Task: estimate the DFT-LDA result for trigonal ordered GeS₀.₂Se₁.₈ (No. 156).
Answer: density of states N(E) averaged over approximately EF ± 0.4 eV 0.305 states/eV per atom

Q: What does DFT (PBEsol) give for tetragonal PbTiO₃ (No. 99) (biaxially strained by -0.8% in the (001) plane)?
A: The out-of-plane strain normal to (001) is 2.787 %.

Task: estimate the AM05 result for hexagonal P1 Ta1 (No. 187).
Answer: density of states N(E) averaged over approximately EF ± 0.2 eV 0.152 states/eV per atom and Fermi-surface average of vF 4.088 10⁵ m/s

Task: estimate the DFT (PBE) result for orthorhombic Mg2 Se3 Te1 Zn2 (No. 42) (under biaxial strain of +1.5% in the (001) plane, other dimensions fixed).
Answer: hole conductivity effective mass (directional harmonic mean) 0.342 m_e, strain energy per atom 3.478 meV atom⁻¹ and ⟨σ∥⟩ (tension positive) 1.422 GPa

Task: estimate the r2SCAN meta-GGA result for tetragonal Lu1 S4 V1 (No. 141) (uniaxially strained by -3% along [110]).
Answer: a-axis length 8.761 Å, unit-cell parameter c 7.205 Å, theoretical density 4.260 g/cm3, mean NN distance 2.232 Å, minimum distance from Lu to its nearest neighbors 2.752 Å and distance from Lu to its farthest first-shell neighbor 2.833 Å

Q: What does PET-OMAD-S (machine-learned potential) give for Cs2AuPCl6 (P4/mmm)?
A: The formation energy from the elements is -1.09 eV atom⁻¹.

Task: estimate the DFT (PBEsol) result for a 2D sheet of Ag1 Cr1 P2 Se6 (in-plane uniaxial ε = +3.6%, ⊥ shortest lattice translation).
Answer: largest atomic spin magnetic moment 2.684 μB, strain energy per atom 6.064 meV atom⁻¹ and σ2D (uniaxial, tensile positive) 1.603 N/m

Q: What does DFT (PBEsol) give for hexagonal Co2 In9 K1 (No. 191) (biaxially strained by -3% in the (10-10) plane)?
A: The atomic volume is 21.9 A^3/atom.
In experiments on unstrained Co2 In9 K1 (P6/mmm), the volume is 23.63 Å³/atom (293 K, diffraction).

Task: estimate the PET-OMat-S (machine-learned potential) result for Ti2Ta2Ru5Ni (P4mm) (-2.4% uniaxial strain along [100]).
Answer: strain energy per atom 6.294 meV atom⁻¹ and applied uniaxial stress (σ > 0 for tension) -5.718 GPa

Q: What does DFT (PBE) give for wurtzite SiGe (P63mc) (-3.6% uniaxial strain along [0001])?
A: The atomic volume is 21.5 A^3/atom.

Task: estimate the DFT-LDA result for orthorhombic Pb3 S4 Sn1 (No. 65) (pressurized to 4 GPa).
Answer: atomic volume 23.6 A^3/atom

Q: What does r2SCAN meta-GGA give for rhombohedral Mn1 Ni1 O6 Ti2 (No. 146)?
A: The net magnetic moment μ is 0.00 μB/atom.